Calculated properties

Q: What does PBE give for Al2CS (space group R3m) (-1.2% biaxial strain in the (0001) plane)?
A: The calculated band gap is 0.8 eV.

Task: estimate the PBEsol result for Ba2CuWO6 (space group Fm-3m).
Answer: lattice constant a 8.084 Å, density 7.769 g/cm³, mean distance to the nearest neighbour 2.136 Å, shortest distance from W to its first shell of neighbours 1.933 Å and longest distance from W to its first shell of neighbours 1.933 Å

Q: What does revPBE give for InCuO (space group Aem2) (-3% uniaxial strain along [100], other dimensions held)?
A: The density of states within about 0.4 eV of the Fermi level is 0.181 states/eV per atom, the energy relative to the unstrained cell is 3.457 meV/atom and the uniaxial stress, positive in tension is -2.000 GPa.

Task: estimate the MACE-MPA-0 (machine-learned potential) result for ZrNb5CN5 (space group P4mm) (+1.6% uniaxial strain along [001], other dimensions held).
Answer: energy relative to the unstrained cell 3.416 meV/atom and uniaxial stress, positive in tension 5.720 GPa

Task: estimate the PET-OMat-S (machine-learned potential) result for Ni5Hg4Ga (space group P4/m).
Answer: formation energy 0.1 eV/atom

Task: estimate the PBEsol result for EuCd2As2 (space group P-3m1).
Answer: largest spin moment on one atom 6.590 μB

Q: What does AM05 give for Hf2TiSiO8 (space group Cmm2) (-1% biaxial strain in the (100) plane)?
A: The calculated smallest direct gap is 2.012 eV.

Q: What does LDA give for PbCd4S4Se (space group I-4m2) (+3% biaxial strain in the (100) plane, other dimensions held)?
A: The electron effective mass is 0.18 m_e.

Task: estimate the r2SCAN+rVV10 result for Al4Te2SeS (space group P3m1) (on the lattice of Ga4Te2SeS).
Answer: calculated band gap 0.9 eV

Task: estimate the PET-MAD-S 1.6 (machine-learned potential) result for ordered GeS0.125Se0.375Te0.5 (space group C2/m).
Answer: bulk modulus 55 GPa

Q: What does revPBE give for CoNiSi4 (space group P4/mmm)?
A: The density of states within about 0.2 eV of the Fermi level is 0.184 states/eV per atom.

Q: What does r2SCAN+D3(BJ) give for HfSSe (space group P3m1)?
A: The volume is 24 Å³/atom.

Task: estimate the PBE result for HfZrTiN3 (space group Imm2).
Answer: density of states within about 0.2 eV of the Fermi level 0.397 states/eV per atom

Q: What does PBE give for T′-praseodymium cuprate (space group I4/mmm) (-1% biaxial strain in the (001) plane)?
A: The density of states within about 0.2 eV of the Fermi level is 1.748 states/eV per atom, the spin polarisation near the Fermi level is 95.74 %, the largest spin moment on one atom is 1.714 μB, the energy relative to the unstrained cell is 3.528 meV/atom and the mean in-plane stress, positive in tension is -3.872 GPa.
Measurements on unstrained Pr2CuO4 (I4/mmm) find an ordered moment of 0.45 μB (single crystal, for Cu, 20 K, single-crystal neutron diffraction).

Task: estimate the GFN1-xTB (tight binding) result for In3PAs2 (space group Pmm2).
Answer: bulk modulus 58 GPa

Q: What does PET-OMAD-S (machine-learned potential) give for bcc antimony?
A: The bulk modulus is 68 GPa.
Experimentally, Sb (R-3m) has a bulk modulus of 38.3 GPa (measurement temperature between 1 and 300 K).

Task: estimate the PBEsol result for AuBS2 (space group I-42d) (on the lattice of AgBS2).
Answer: hole mass (harmonic mean over directions) 0.693 m_e

Q: What does PBE give for LuAl3O6 (space group R3) (+2.25% biaxial strain in the (11-20) plane, other dimensions held)?
A: The mean in-plane stress, positive in tension is 8.607 GPa.

Q: What does PBE give for a sheet of W2Se3S?
A: The hole mass (harmonic mean over directions) is 0.436 m_e.

Task: estimate the LDA result for cubic potassium bismuthide (+2% uniaxial strain along [110]).
Answer: energy relative to the unstrained cell 0.504 meV/atom and uniaxial stress, positive in tension 0.373 GPa

Q: What does PBE give for In2ScAlO6 (space group Cm) (-2% uniaxial strain along [100]) (remark: doubtful)?
A: The hole mass (harmonic mean over directions) is 2.748 m_e.

Task: estimate the PBEsol result for ordered CdSe0.5Te0.5 (space group R3m) (-1.2% biaxial strain in the (0001) plane).
Answer: lattice constant a 4.397 Å, lattice constant c 22.03 Å, density 5.827 g/cm³, mean distance to the nearest neighbour 2.671 Å, shortest distance from Cd to its first shell of neighbours 2.628 Å and longest distance from Cd to its first shell of neighbours 2.805 Å

Q: What does PET-OMAD-S (machine-learned potential) give for PbSi5 (space group P2/m)?
A: The bulk modulus is 71 GPa.

Task: estimate the r²SCAN result for Sn2Si4C5Ge (space group Pm) (+2.4% uniaxial strain along [100]).
Answer: density of states within about 0.4 eV of the Fermi level 0.087 states/eV per atom, energy relative to the unstrained cell 4.777 meV/atom and uniaxial stress, positive in tension 4.974 GPa

Q: What does rSCAN give for SeI2 (selenium diiodide) (space group P4_2/mnm)?
A: The electron effective mass is 0.49 m_e.

Q: What does LDA give for a 2D sheet of MoReSe4 (+1.6% uniaxial strain in its plane, at right angles to a shortest lattice vector, other dimensions held)?
A: The density of states within about 0.2 eV of the Fermi level is 0.505 states/eV per atom.

Task: estimate the r²SCAN result for CuAu-type In0.5Ga0.5As.
Answer: lattice constant a 4.154 Å, lattice constant c 5.918 Å, density 5.436 g/cm³, mean distance to the nearest neighbour 2.518 Å, shortest distance from In to its first shell of neighbours 2.620 Å and longest distance from In to its first shell of neighbours 2.620 Å

Q: What does MACE-MPA-0 (machine-learned potential) give for Cu2O (space group Pn-3m)?
A: The shear modulus (Hill average) is 8.61 GPa, the Young's modulus (Hill average) is 25.21 GPa, the elastic constant C11 is 130.9 GPa, the elastic constant C12 is 107.3 GPa, the elastic constant C44 is 6.96 GPa and the Poisson's ratio (Hill average) is 0.464.
As measured, Cu2O (Pn-3m) has a shear modulus of 10.3 GPa (single crystal, ultrasonic), a Young's modulus of 30.1 GPa, a C11 of 126.1 GPa (cuprite, 293 K), a C12 of 105 GPa (cuprite, simple cubic, quoted earlier experiment), a C44 of 10.9 GPa (cubic) and a Poisson's ratio of 0.454 (single crystal, ultrasonic).

Q: What does MACE-MPA-0 (machine-learned potential) give for γ-titanium aluminide (+1% uniaxial strain along [100])?
A: The energy relative to the unstrained cell is 0.820 meV/atom and the uniaxial stress, positive in tension is 1.604 GPa.

Task: estimate the PBEsol result for TiWTaC3 (space group P3m1) (-1% biaxial strain in the (0001) plane).
Answer: calculated band gap 0.0 eV

Q: What does PBE give for ScLuTi2O6 (space group P-3m1)?
A: The density of states within about 0.2 eV of the Fermi level is 0.462 states/eV per atom, the spin polarisation near the Fermi level is 57.29 % and the largest spin moment on one atom is 0.449 μB.

Task: estimate the r²SCAN result for Nb2MoO6 (space group P4_2/mnm) (-0.75% uniaxial strain along [001]).
Answer: lattice constant a 4.934 Å, lattice constant c 8.518 Å, density 6.050 g/cm³, mean distance to the nearest neighbour 2.015 Å, shortest distance from Mo to its first shell of neighbours 2.056 Å and longest distance from Mo to its first shell of neighbours 2.096 Å